| crystal | symmetry | case | method | remark | result | expt. |
|---|---|---|---|---|---|---|
| wurtzite GaP | P63mc | -0.75% biaxial strain in the (0001) plane | PBE+D3 | - | calculated minimum direct energy gap 1.456 eV | GaP (wurtzite, P63mc): band gap = 2.13 eV (nanostructure, 4 K) |
| SnTe₂ | Fd3̄m | - | SCAN | - | mean density of states in a window of roughly ±0.4 eV centred on E_F 0.513 states/eV per atom | - |
| PbHg6S7 | R3m | - | DFT (LDA) | - | mean atomic volume 25.4 Å^3/atom | - |
| SrLi2Ga | R-3m | - | DFT-PBEsol | - | E_f -0.17 eV per atom | - |
| GeAs2S2Te2 | Imm2 | - | DFT (LDA) | doubtful: it includes the strain energy of another functional's geometry | E_f -0.01 eV per atom | - |
| ordered Sn₀.₅Si₀.₅O₂ | I4₁md | - | optB88-vdW | - | hole effective mass m_h* harmonically averaged over directions 1.481 mₑ | - |
| MnP-type FeAs | Pnma | - | PET-OMat-S (machine-learned potential) | not the ground state | structural energy difference relative to the P63/mmc form -58.32 meV atom⁻¹ | - |
| MgZnO2 | Pmn21 | -0.8% uniaxial strain along [001] | DFT-PBE | - | lowest optical-branch frequency at the BZ center (negative for an imaginary mode) 77.58 cm-1 | - |
| Fe₇Co₃Pd₃Ni | P4mm | +2.4% biaxial strain in the (001) plane | DFT-PBE | - | strain perpendicular to the (001) plane -3.532 % | - |
| ferroelectric NaNO₂ | - | -1.6% uniaxial strain along [001] | MACE-MPA-0+D3(BJ) (machine-learned potential) | - | lowest optical-branch frequency at the BZ center (negative for an imaginary mode) 140.4 cm-1 | - |
| Li₃Ge | Fm3̄m | - | revPBE+SOC | - | mean density of states in a window of roughly ±0.2 eV centred on E_F 0.328 states/eV per atom; average v_F 7.541 10⁵ m/s | - |
| Mn₆PtNi₅ | P2/m | - | DFT-PBE | - | a-axis lattice constant 6.802 Å; b-axis length 2.898 Å; unit-cell parameter c 8.467 Å; theoretical density 8.745 g cm⁻³; mean nearest-neighbor separation 2.530 Å; conventional unit-cell parameter β 111.4 degrees | - |
| Rb₅SeCl₃ | P6̄2m | - | HSE06@PBE | - | calculated bandgap energy 1.63 eV | - |
| ordered In₀.₄Ga₀.₄Al₀.₂P | R3m | -2.4% biaxial strain in the (0001) plane | DFT-r2SCAN | doubtful | electron effective mass m* 0.37 mₑ | - |
| fcc Cu | - | - | optB88-vdW | - | c44 86.22 GPa; VRH Poisson's ratio 0.342; v_L (polycrystal) 5.030 km s⁻¹; transverse elastic wave velocity in the polycrystal 2.464 km s⁻¹; Debye temperature Θ_D from the average sound velocity 362.2 K | C44 = 75.7 GPa (fcc), Poisson's ratio = 0.34 (fcc, 293 K), longitudinal speed of sound = 4760 m/s (298 K, annealed), transverse speed of sound = 2325 m/s, or 2.325 km/s (293 K), Debye temperature = 347 K (compiled low-temperature limit) |
| Zn₂As₂O₇ | C2/m | - | PBE0@PBE | - | calculated minimum direct energy gap 4.724 eV | - |
| ordered In₀.₂Ga₀.₄Al₀.₄As | Cm | - | DFT-PBE | - | electron effective mass m* 0.04 mₑ | - |
| AgIn | Pm | -1.6% biaxial strain in the (001) plane | DFT-PBEsol | doubtful: the cells may differ in a second way, such as a distortion that only some of them made, so their differences needn't come from the stated change | mean atomic volume 20.1 Å^3/atom | - |
| B20 RuSi | - | - | DFT-PBE | - | calculated bandgap energy 0.23 eV | band gap = 0.26 eV (electrical transport) |
| BiSi₃ | Im3̄m | +1% biaxial strain in the (001) plane | LDA (VWN) | doubtful | average v_F 8.850 10⁵ m/s | - |
| KLaNBr | R3m | - | AM05 | - | electron effective mass m* 0.44 mₑ | - |
| fcc Co | - | +1% biaxial strain in the (110) plane | DFT-r2SCAN | - | mean density of states in a window of roughly ±0.2 eV centred on E_F 0.652 states/eV per atom; average v_F 5.499 10⁵ m/s; spin polarization near the Fermi level -61.95 %; largest local magnetic moment (spin contribution) 1.996 μB | Co (cubic close-packed (fcc), nanocrystalline, Fm-3m): ordered moment = 1.8 μB (film, 21.6 nm, for Co, 300 K, SQUID magnetometry) |
| RbIn₃Se₂ | P3̄m1 | on the lattice of RbAu3Se2 | DFT-PBEsol | - | lowest optical-branch frequency at the BZ center (negative for an imaginary mode) -99.84 cm-1 | - |
| Heusler Co2FeGe | Fm-3m | - | DFT-PBEsol | - | average v_F 2.659 10⁵ m/s; largest local magnetic moment (spin contribution) 2.742 μB | - |